Simulation summary

Pd₇Se₄ (P2₁2₁2) by r2SCAN+rVV10 → formation energy -0.30 eV/atom
YFeAl4 (P21/m) by r²SCAN → formation energy -0.34 eV/atom
GaTe (R3m) by r2SCAN+D4 → formation energy -0.42 eV/atom [experimental value: GaTe (C2/m): formation enthalpy -78.8 kJ/mol (298 K, calorimetry)]
orthorhombic CaHfO3 (Pnma) by r²SCAN → formation energy -3.65 eV/atom [experimental value: formation enthalpy -425.1 kcal/mol (298 K)]
NaCd₄O₅ (Immm) by r2SCAN+rVV10 → formation energy -1.26 eV/atom
lithium hafnate (Li₂HfO₃) (C2/c) by r²SCAN → formation energy -3.01 eV/atom [experimental value: formation enthalpy -1774 kJ/mol (monoclinic, 298 K)]
zinc-blende gallium nitride (F4̄3m) by HSE06 → formation energy -0.55 eV/atom [experimental value: GaN (P63mc): formation enthalpy -0.67 eV per atom (a quantity whose measured values have been debated)]
CdGa₄Sb₄S (R3m) by r2SCAN+rVV10 → formation energy -0.31 eV/atom
CsCl-type MnHg (Pm3̄m) by revTPSS → formation energy 0.16 eV/atom [experimental value: formation enthalpy -1 kcal/mol]
Cd4TeSeS2 (I-42m) by r2SCAN+rVV10 → formation energy -0.68 eV/atom
BeGeAs2 (I-42d) by r²SCAN → formation energy -0.24 eV/atom
ThSbSe (P4/nmm) by r2SCAN+rVV10 → formation energy -1.47 eV/atom
GeSbS (C2/m) by rev-vdW-DF2 → formation energy -0.11 eV/atom
BeAl₂S₄ (I4̄2m) by r2SCAN+rVV10 → formation energy -1.26 eV/atom
Ca₃ZnO (Cmcm) by r²SCAN → formation energy -1.25 eV/atom
BaTaSe3 (P63/mmc) by r2SCAN+rVV10 → formation energy -1.53 eV/atom